SevenNet-0 (machine-learned potential) run on YSc₂InN₄ (Pmm2) finished: volume = 12.8 Å³/atom
GGA-PBEsol run on Mg3Hf2TiIr3Ga3 (Imm2), +3.6% biaxial strain in the (001) plane finished: volume = 15.9 Å³/atom
HSE06 run on Ba₂O₅I (C2) finished: volume = 21.1 Å³/atom
r²SCAN run on ordered Ta₅Si₀.₅Ge₀.₅ (C2/m) finished: volume = 17.3 Å³/atom
r²SCAN run on ordered Ta₁.₅Nb₀.₅W (Cmm2) finished: volume = 17.2 Å³/atom
PET-OMAD-S (machine-learned potential) run on ordered Zr₀.₂₅Ti₀.₇₅S₂ (P1) finished: volume = 17.9 Å³/atom
HSE06 run on Ag₂Ga₂S₃Te (C2), biaxial ε∥ = -0.75%, (010) plane finished: volume = 23.7 Å³/atom
GGA-PBEsol run on FeCuC₅N₆O (I4mm) finished: volume = 19.2 Å³/atom
HSE06 run on Ag2CrO2 (P-3m1) finished: volume = 13.2 Å³/atom
Stillinger-Weber (force field) run on CdHgSSe (Pmm2) finished: volume = 26.4 Å³/atom
LDA run on CrNiSe₂ (P3̄1m) (remark: not the ground state) finished: volume = 15.0 Å³/atom
r²SCAN run on CsKPdGe₂ (P6̄m2), biaxial ε∥ = +2%, (101̄0) plane finished: volume = 43.5 Å³/atom
optB86b-vdW run on SrMg2Sn2 (I4/mmm) finished: volume = 28.8 Å³/atom
r²SCAN+SOC run on Nb₄CN (P3̄m1) finished: volume = 13.9 Å³/atom
r²SCAN run on RbLiGeF₆ (P312) finished: volume = 15.4 Å³/atom
MACE-MPA-0+D3(BJ) (machine-learned potential) run on rhombohedral Sb2Te3 (R-3m) finished: volume = 31.5 Å³/atom [experiment: volume = 31.97 Å³/atom (302 K, diffraction)]
Stillinger-Weber (force field) run on Cd4HgSSe4 (R3m), +0.8% biaxial strain in the (0001) plane finished: volume = 27.5 Å³/atom
GGA-PBEsol run on NbRuIrMo (Pmmm) finished: volume = 15.0 Å³/atom
PET-OMat-S (machine-learned potential) run on AlGaP₂Te₆Se₂ (P1) finished: volume = 32.8 Å³/atom
HSE06+D3(BJ) run on WTeCl4 (P-1) finished: volume = 26.2 Å³/atom
GGA-PBEsol run on Sn₂S₅ (C2/m) finished: volume = 24.9 Å³/atom
vdW-DF2 run on MgCdGe₂As₄ (I4̄) finished: volume = 28.2 Å³/atom
optB86b-vdW run on HfZn₂ (P3̄m1) finished: volume = 16.5 Å³/atom [experiment: HfZn2 (Fd-3m): volume = 16.34 Å³/atom (diffraction)]
PET-MAD-S 1.6 (machine-learned potential) run on K₂SrMgP₂ (P4̄m2) finished: volume = 30.3 Å³/atom
GGA-PBEsol run on Ag₂Te (P6₃/mmc) finished: volume = 21.6 Å³/atom [experiment: Ag2Te (P21/c): volume = 22.56 Å³/atom (297 K, diffraction)]
HSE06 run on TaW2MoP4 (P3m1) finished: volume = 14.5 Å³/atom
MACE-MPA-0 (machine-learned potential) run on ordered Sn₀.₃₇₅Si₀.₆₂₅ (R3m), at 8 GPa finished: volume = 23.5 Å³/atom
GGA-PBEsol run on Cs₂PbMnBr₆ (P3̄m1) (remark: doubtful: two programs disagree under PBEsol) finished: volume = 36.4 Å³/atom
MACE-MPA-0 (machine-learned potential) run on Rh₂As (Fm3̄m) finished: volume = 15.5 Å³/atom
GGA-PBEsol run on B3 BeSe finished: volume = 16.9 Å³/atom
GGA-PBEsol run on Ag9Li (P4/mmm) finished: volume = 16.4 Å³/atom
BEEF-vdW run on MgHfCuZn (Imm2) finished: volume = 16.9 Å³/atom